[r²SCAN] BeTi (Pm3̄m): mean atomic volume = 12.6 Å³ per atom
[r2SCAN+rVV10] NaAlPO₄F (C2/c): mean atomic volume = 10.1 Å³ per atom [measured: volume 10.22 Å³/atom (diffraction)]
[r²SCAN] Zr3Ti2Si3 (P63/mcm): mean atomic volume = 17.5 Å³ per atom
[HSE] Sr₂VO₉As₂ (Cc): mean atomic volume = 13.1 Å³ per atom
[r2SCAN0] HfSrO₃ (R3̄c): mean atomic volume = 13.6 Å³ per atom
[HSEsol] LiAlTe2 (I-42d): mean atomic volume = 29.2 Å³ per atom
[HSE] Mn3Se2S4 (P3m1): mean atomic volume = 22.8 Å³ per atom
[r²SCAN] CaAuSb (P63mc): mean atomic volume = 25.1 Å³ per atom [measured: CaAuSb (P63/mmc): volume 23.85 Å³/atom (diffraction)]
[revTPSS] In₂Pt (Fm3̄m): mean atomic volume = 21.5 Å³ per atom [measured: volume 21.48 Å³/atom (diffraction)]
[r²SCAN] SnCd₂SiP₄ (I4̄): mean atomic volume = 23.3 Å³ per atom
[r²SCAN] Li6Sn2O7 (P-1): mean atomic volume = 10.2 Å³ per atom
[r²SCAN] PaCs₂F₇ (C2/c): mean atomic volume = 18.4 Å³ per atom [measured: volume 18.07 Å³/atom (100 K, diffraction)]
[r²SCAN] GaFe₆ (C2/m): mean atomic volume = 11.9 Å³ per atom
[r2SCAN+rVV10] Al₄P₆S₁₈ (C2): mean atomic volume = 20.4 Å³ per atom
[r2SCAN+rVV10] Rb₂Te₅ (C2/m): mean atomic volume = 38.9 Å³ per atom
[r2SCAN+rVV10] ZrSiPo (P4/nmm): mean atomic volume = 24.0 Å³ per atom
[r²SCAN] V₃Ti (Fm3̄m), spin polarisation off: mean atomic volume = 14.1 Å³ per atom
[r²SCAN] CoLa₂Ba₂Te₂O₁₂ (R3̄): mean atomic volume = 13.8 Å³ per atom
[r2SCAN+U] TiV3O9 (C2/m): mean atomic volume = 11.9 Å³ per atom
[r²SCAN] GaNi₂Y (P6₃/mmc): mean atomic volume = 16.3 Å³ per atom
[r²SCAN] ThLaH₄ (I4₁/amd): mean atomic volume = 14.3 Å³ per atom
[r²SCAN] Ti2FeRh5B2 (P4/mbm): mean atomic volume = 12.5 Å³ per atom
[r²SCAN] Be₈Na₆O₁₁ (P1̄): mean atomic volume = 10.3 Å³ per atom [measured: volume 10.64 Å³/atom (diffraction)]
[r²SCAN] YAgHg2F8 (I422): mean atomic volume = 14.3 Å³ per atom